Simulation summary

Crystal & Space group & Case & measured & Theory & Remark & Calculated band-gap energy [eV] \\
\hline
TiRh & #123 & - & TiRh (phase not stated): band gap 0 eV (a metal, no gap) & GW (G₀W₀@PBEsol) & - & 0.00 \\
Y2FeC2 & C2/m & spins ferromagnetic & - & TM & - & 0.00 \\
InSnCu2 & #164 & P-3m1 site ordering, fraction of unlike pairs = 25% & - & DFT (PBEsol) & - & 0.00 \\
AuP3O8 & #12 & - & - & r2SCAN meta-GGA & doubtful: two programs disagree under PBEsol & 3.51 \\
LaAg5Se4 & #12 & - & - & HSE06 hybrid DFT & - & 0.58 \\
Mn2Co3Al & #164 & - & - & r2SCAN meta-GGA & - & 0.00 \\
Be2Zn2STe3 & #25 & at a pressure of 2 GPa & - & PBEsol+U & - & 1.46 \\
Mg2Si & #62 & uniaxial [001] strain of +0.8% & unstrained Mg2Si (antifluorite, Fm-3m): band gap 0.78 eV (indirect, extrapolated to 0 K, electrical measurements) & DFT (PBEsol) & - & 0.00 \\
brannerite-type ZnV2O6 & #12 & -1.5% biaxial strain parallel to (010) & unstrained ZnV2O6 (C2/m): band gap 2.09 eV (powder, diffuse reflectance) & HSE06 hybrid DFT & - & 3.55 \\
IrCu5 & #123 & - & - & HSE06 hybrid DFT & - & 0.00 \\
ScF3 & P63/mmc & - & - & LC-ωPBE & - & 13.11 \\
LiSr2AgP2 & #187 & - & - & GW (G₀W₀@r2SCAN) & - & 1.33 \\
C11H15CuCl2N2O2 & #1 & at a pressure of 2 GPa & - & mBJ & - & 0.96 \\
TiAu4 & I4/m & -1% biaxial strain in the (001) plane & - & PBEsol+DMFT & - & 0.00 \\
Nb8Fe & #69 & at a pressure of 8 GPa & - & MS0 & - & 0.00 \\
Ca3SiO & Imma & +1% uniaxial strain along [100] & unstrained Ca3SiO (Imma): band gap 0.87 eV (powder, diffuse reflectance) & evGW@r2SCAN & - & 0.93 \\